Computed values

r²SCAN+D4 run on P4S4N2H6 (P1, triclinic) finished: E_f = -0.24 eV atom⁻¹
r2SCAN run on PtRu2YSi2 (Imma, orthorhombic) finished: net magnetization = 0.00 Bohr magnetons per atom
PBEsol run on SrCs2F4 (Cmcm, orthorhombic) finished: E_f = -3.19 eV atom⁻¹
r2SCAN run on MoNa3O3F3 (R3, rhombohedral) finished: high-frequency dielectric constant ε∞ (r2SCAN) = 2.44
r2SCAN run on PtAsS (P213, cubic) finished: volume = 17.9 Å³ per atom
r2SCAN run on RuVP (P-62m, hexagonal) finished: net magnetization = 0.00 Bohr magnetons per atom
PBE run on LaCr2Si2 (I4/mmm) finished: E_f = -0.42 eV atom⁻¹
HSE06 run on LiAlTe2 (I-42d) finished: theoretical minimum direct band gap = 3.12 eV, theoretical band gap with SOC = 2.88 eV, density ρ = 4.01 g/cm3, energy relative to the most stable decomposition products = -56 meV/atom
r²SCAN+rVV10 run on NaGeCl3 (P213, cubic) finished: E_f = -1.41 eV atom⁻¹
PBE run on Rh3SnB (P4/mbm) finished: net magnetization = 0.00 Bohr magnetons per atom
r²SCAN+U run on LiFeAsO5H (P-1, triclinic) finished: volume = 10.4 Å³ per atom; vs lab value: volume 10.33 Å³/atom (120 K, diffraction)
PBE run on MnZrP (P-62m, hexagonal) finished: density ρ = 6.78 g/cm3, energy relative to the most stable decomposition products = 30 meV/atom, cohesive energy (E_coh) = 5.55 eV atom⁻¹, density of states at the Fermi level = 0.60 per eV per atom